[PET-OMat-S (machine-learned potential)] marcasite-type ruthenium diphosphide: volume = 14.7 Å^3/atom; vs experiment: volume 14.42 Å³/atom (diffraction)
[r²SCAN] Na3S2O (No. 143): volume = 19.1 Å^3/atom